Computed values

- Cs₂AgVS₄ (space group Fddd, no. 70): HSE06+D3 theoretical minimum direct band gap 2.65 eV
- KIn(TeO₃)₂ (space group Pnma, no. 62): PBE0 theoretical minimum direct band gap 5.01 eV
- Li₂In₂GeSe₆ (space group Cc, no. 9): LAK enthalpy of formation -0.85 eV atom⁻¹
- CsCl-type ScPd: PBE0 atomic volume 18.0 Å^3/atom; vs experiment: volume 17.69 Å³/atom (diffraction)
- thortveitite-type Mn₂P₂O₇ (space group C2/m, no. 12): revPBE spin moment per Mn atom 4.18 μB
- Si-wadeite (K₂Si₄O₉): MS2 lattice parameter a 6.610 angstrom, cell parameter along the c axis 9.531 angstrom; vs experiment: a = 6.612, c = 9.51 Å (diffraction)
- Lu₅Ge₃ (space group P6₃/mcm, no. 193): vdW-DF3-opt2 lattice parameter a 8.225 angstrom, cell parameter along the c axis 6.152 angstrom; vs experiment: a = 8.24, c = 6.17 Å (hexagonal)
- Ba₂InSbSe₅ (space group Cmc2₁, no. 36), r2SCAN+rVV10 optimized structure: PBE0 theoretical band-gap energy 2.09 eV; vs experiment: band gap 1.92 eV (powder)
- zircon-type LuPO₄ (space group I4₁/amd, no. 141): LDA atomic volume 11.1 Å^3/atom; vs experiment: volume 11.44 Å³/atom (298 K, diffraction)
- Cr (space group Im-3m, no. 229): HSE06+D3 bulk modulus B0 116 GPa; vs experiment: bulk modulus 160.1 GPa (293 K)
- Pb₃Bi₂S₆ (space group Cmcm, no. 63): r²SCAN elastic tensor component C33 87.2 GPa, elastic tensor component C44 6.1 GPa, elastic tensor component C66 33.9 GPa
- NbSe₃ (space group P2₁/m, no. 11): HSE06+D3 elastic tensor component C33 128 GPa, elastic tensor component C44 42.2 GPa, elastic tensor component C66 31.5 GPa
- Cr₂₃C₆ (space group Fm-3m, no. 225): PBE0 enthalpy of formation 0.20 eV atom⁻¹; vs experiment: formation enthalpy -289.9 kJ/mol, or -0.1036 eV/atom (298 K, adiabatic oxygen combustion calorimetry)
- LaRh (space group Cmcm): PBE+D3 atomic volume 22.8 Å^3/atom
- Tl (space group P63/mmc): SCAN longitudinal wave velocity vl 1.87 km/s, shear sound velocity 0.664 km/s, Debye temperature (ΘD) 69.4 K; vs experiment: longitudinal speed of sound 1630 m/s (293 K), transverse speed of sound 480 m/s, or 0.48 km/s, Debye temperature 96 K (moderate-temperature value)
- lacunar spinel GaV₄Se₈ (space group F-43m, no. 216): MS2 lattice parameter a 10.155 angstrom; vs experiment: a = 10.135 Å (diffraction)